Calculated properties

r2SCAN gives the (10-10) surface of Mn2Ge in P-62m (5.6 Å film) (remark: doubtful) a surface energy of 1.56 J/m².

LDA predicts that a (0001)-oriented surface of Bi1 O3 Y1 in R-3, no. 148 (19.7 Å thin film) has a theoretical band gap of 2.56 eV. Experiment gives Bi1 O3 Y1 (defective fluorite-type cubic, Fm-3m) a smallest direct gap of 3.6 eV (film, spectroscopic ellipsometry and optical transmission).

r2SCAN predicts that TiNbAl6 in C2/m has a density of states within about 0.2 eV of the Fermi level of 0.315 states/eV per atom.

PBEsol gives Ca1 Ge6 Ru4 in I-42m, no. 121 a bulk modulus of 147 GPa.

HSEsol gives the (100) surface of LaCuAlSi2 in I-4m2 (4.1 Å film) (remark: doubtful) a density of states within about 0.2 eV of the Fermi level of 0.590 states/eV per atom.

r2SCAN predicts that the (10-10) surface of TaFeB in P-62m (10.2 Å film) (remark: doubtful) has a work function of 3.77 eV.

PBEsol gives Br2 Ca1 Hg1 in R-3m, no. 166 a bulk modulus of 8 GPa.

r²SCAN+D4 gives a (001)-oriented surface of Ga3 La1 in C2/m, no. 12 (20.8 Å thin film) a surface energy of 1.16 J/m².

PET-OMat-S (machine-learned potential) predicts that a Cu substitutional on Ni in In1 Ni1 Sn1 in F-43m, no. 216 (1 of 8 replaced) has a substitution energy of 0.50 eV.

r2SCAN gives neutral antisite Sr on the La sublattice in Ca4 La1 Sr2 in P3m1, no. 156 (28-atom supercell, referenced to the pure elements) a defect formation energy of 0.03 eV.

HSE06 gives a slab cut parallel to the (100) plane of Hf2 Sc1 Zn9 (roughly 8 angstroms thick, using the ordered phase's crystallographic axes, outermost zinc atoms replaced by mercury) a work function of 4.29 eV.

rev-vdW-DF2 gives a (001)-oriented surface of Au1 Cu1 in I4_1/amd, no. 141 (12.0 Å thin film) (remark: doubtful) a density of states within about 0.2 eV of the Fermi level of 0.382 states/eV per atom.